Computed values

We ran r²SCAN+rVV10 on RuCo₂O₆ (#148) and found that its volume is 10.2 Å³/atom. When FeMoO4 (P2/c) is calculated with r²SCAN+U, the volume is 11.2 Å³/atom. When lithium zirconium oxide (Li₂ZrO₃) (#70) is calculated with PBE0, the volume is 10.4 Å³/atom. We ran r²SCAN on AlZn₁₅Ir₁₆Os₁₆Ta₁₆ (#217) and found that its volume is 14.8 Å³/atom. When CuSr₆Ba₂₃O₃₀ (#1) is calculated with PBE0, the volume is 20.2 Å³/atom. We ran r²SCAN on titanium nickelide (TiNi) (#62) and found that its volume is 13.5 Å³/atom. In the lab, TiNi (P21/m) shows a volume of 13.69 Å³/atom (diffraction). When Sn₂Ru₈Fe₂Ti₅Si₃ (#12) is calculated with r²SCAN+rVV10, the volume is 13.6 Å³/atom. When Sc2C (Fd-3m) is calculated with r²SCAN, the volume is 17.7 Å³/atom. We ran r²SCAN+rVV10 on AlGa₃Te₄ (#156) and found that its volume is 30.7 Å³/atom. We ran r²SCAN+rVV10 on Mg3HgSe4 (I-42m) and found that its volume is 26.7 Å³/atom. We ran r²SCAN on Mg2CoNi3 (P63/mmc) and found that its volume is 12.9 Å³/atom. We ran r²SCAN on NaY2OF5 (P3m1) and found that its volume is 13.5 Å³/atom.